Simulation summary

We ran PET-MAD-S 1.6 (machine-learned potential) on the (100) facet of ZrTiN (Cmmm, orthorhombic) (slab thickness = 10.4 Å) and found that its E_surf is 2.17 J/m².
When galena (PbS) is calculated with GGA-PBE, the cell parameter a is 6.012 Å, the mass density is 7.312 g/cm³, the mean NN distance is 3.006 Å and the mean bond length at the Pb site for 6-fold coordination is 3.006 Å. Experiment gives it a = 5.936 Å (cubic, 299 K) and a density of 7.6 g/cm³ (galena).
When the (11-20) facet of Cd5S3SeTe (R3m, rhombohedral) (slab thickness = 8.5 Å) is calculated with GGA-PBE, the valence band maximum below the vacuum level is 5.62 eV.
When a neutral S-on-Se antisite (site 2 of 2) in Cd2SSe (R3m) (32-atom cell, from the pure elements) is calculated with GGA-PBEsol, the formation energy E_f is -0.13 eV.
When the (100) surface of Fe2GaAs (P21) (4.5 Å film) is calculated with GGA-PBE (remark: doubtful: it includes the strain energy of another functional's geometry), the E_surf is 0.99 J/m².
When a silicon substitutional on aluminum (Si_Al) (site 1 of 2) in ScGaAl2N4 (P3m1, trigonal) (on 1 of 8 sublattice sites) is calculated with GGA-PBEsol, the net spin magnetic moment per cell is 0.938 μ_B and the highest spin moment of any atom is 0.074 μ_B.
When the (10-11) facet of SnP3 (R-3m, rhombohedral) (slab thickness = 5.4 Å) is calculated with GGA-PBEsol, the mean NN distance is 2.305 Å, the slab thickness between the outermost nuclei is 2.738 Å and the minimum nearest-neighbour distance is 2.188 Å.
When GaAl3P2Sb2 (R3m, rhombohedral) is calculated with PET-OMAD-S (machine-learned potential), the V/N is 24.4 Å³ per atom.
We ran PET-OMAD-S (machine-learned potential) on zinc-blende CdSe (F-43m) and found that its V/N is 28.1 Å³ per atom. As measured, CdSe (P63mc) has a volume of 28.05 Å³/atom (diffraction).
We ran SevenNet-0 (machine-learned potential) on a sheet of Ge2TeS and found that its E_mix (reference: GeTe and GeS sheets of the same type) is 24.85 meV/atom.
We ran GGA-PBEsol on the (001) facet of fcc Ni (slab thickness = 10.4 Å) and found that its E_surf is 2.61 J/m². When Ni (Fm-3m) is measured, the mean surface energy is 1.81 J/m² (at the melting point).
We ran DFT-LDA on the (100) facet of AgInCuSn (Pmn21, orthorhombic) (slab thickness = 6.2 Å) and found that its work function Φ is 4.45 eV.